| Crystal | Symmetry | experimental value | Method | Remark | Result |
|---|---|---|---|---|---|
| In3CrO6 | R-3 | - | HSE | - | computed direct gap Eg^dir 3.03 eV |
| Na2Ta4O11 | R-3c | smallest direct gap 4.5 eV (powder, UV-vis diffuse reflectance), band gap 4.3 eV (powder) | HSE | - | computed direct gap Eg^dir 5.18 eV; computed band-gap energy (incl. SOC) 4.91 eV |
| Ga2GeO5 | P-1 | - | HSE | - | computed direct gap Eg^dir 4.70 eV |
| orthorhombic Sc2TeSe2 | Fddd, #70 | - | HSE06+D3 | - | computed direct gap Eg^dir 0.52 eV; computed band-gap energy (incl. SOC) 0.38 eV; crystallographic density Dx 5.06 g/cm3; ΔE vs. competing phases 18 meV per atom |
| tetragonal Tl4PbTe3 | I4/mcm, #140 | band gap 0.19 eV (tetragonal, single crystal, ellipsometry / UV-vis diffuse reflectance) | HSE | - | computed direct gap Eg^dir 0.38 eV; computed band-gap energy (incl. SOC) 0.08 eV |
| orthorhombic Zn2SiO5 | Imm2, #44 | - | HSE | - | computed direct gap Eg^dir 4.51 eV |
| cubic Zn3BeTe4 | P-43m, #215 | - | HSE | - | computed direct gap Eg^dir 2.72 eV; computed band-gap energy (incl. SOC) 2.41 eV |
| BaErCuS3 | Cmcm | - | HSE | 4f levels left out | computed direct gap Eg^dir 2.32 eV; computed band-gap energy (incl. SOC) 2.04 eV |
| α-Ga4GeO8 | - | - | HSE | - | computed direct gap Eg^dir 4.21 eV |
| hexagonal TmHI2 | P63/mmc, #194 | - | HSE | 4f levels left out | computed direct gap Eg^dir 4.01 eV; computed band-gap energy (incl. SOC) 3.48 eV |
| Na6MnTe4 | P63mc | - | HSE | - | computed direct gap Eg^dir 2.60 eV |
| monoclinic Ca2LaRuO6 | Pc, #7 | - | HSE | - | computed direct gap Eg^dir 2.89 eV |
| PbBi2Se4 | R-3m | band gap 0.32 eV | HSE | - | computed direct gap Eg^dir 0.90 eV; computed band-gap energy (incl. SOC) 0.21 eV |
| orthorhombic La3FeO6 | Cmc21, #36 | - | HSE | - | computed direct gap Eg^dir 4.73 eV |
| Tl2GeS3 | P-1 | band gap 2.3 eV, density 5.66 g/cm³ (triclinic, directly measured density) | HSE | - | computed direct gap Eg^dir 2.88 eV; computed band-gap energy (incl. SOC) 2.53 eV; crystallographic density Dx 5.44 g/cm3; ΔE vs. competing phases -6 meV per atom |
| monoclinic LiHoW2O8 | C2/c, #15 | - | HSE | 4f levels left out | computed direct gap Eg^dir 5.04 eV; computed band-gap energy (incl. SOC) 4.95 eV |
| orthorhombic GdO(NO3) | Aem2, #39 | - | HSE | - | computed direct gap Eg^dir 4.82 eV |
| cubic MgZn3O4 | P-43m, #215 | Mg0.25Zn0.75O (alloy, wurtzite, P63mc): band gap 3.8 eV (film, 300 K, optical absorption) | HSE | - | computed direct gap Eg^dir 3.06 eV |
| rhombohedral Rb4BaI6 | R-3c, #167 | - | HSE | - | computed direct gap Eg^dir 4.76 eV |
| trigonal Sn2Sb2Se5 | P-3m1, #164 | - | HSE | - | computed direct gap Eg^dir 0.38 eV |
| hexagonal Sr3SbBO3 | P63/mmc, #194 | - | HSE | - | computed direct gap Eg^dir 3.02 eV; crystallographic density Dx 4.35 g/cm3; ΔE vs. competing phases -54 meV per atom |
| zinc-blende BePo | - | - | HSE | - | computed direct gap Eg^dir 2.44 eV |
| rhombohedral ZnGaAsS | R3m, #160 | - | HSE | - | computed direct gap Eg^dir 1.54 eV; computed band-gap energy (incl. SOC) 1.42 eV |
| orthorhombic perovskite BaCeO3 | Pnma, #62 | optical gap 4.1 eV (at an unstated temperature, by optical absorption spectroscopy) | r²SCAN | - | computed direct gap Eg^dir 2.51 eV |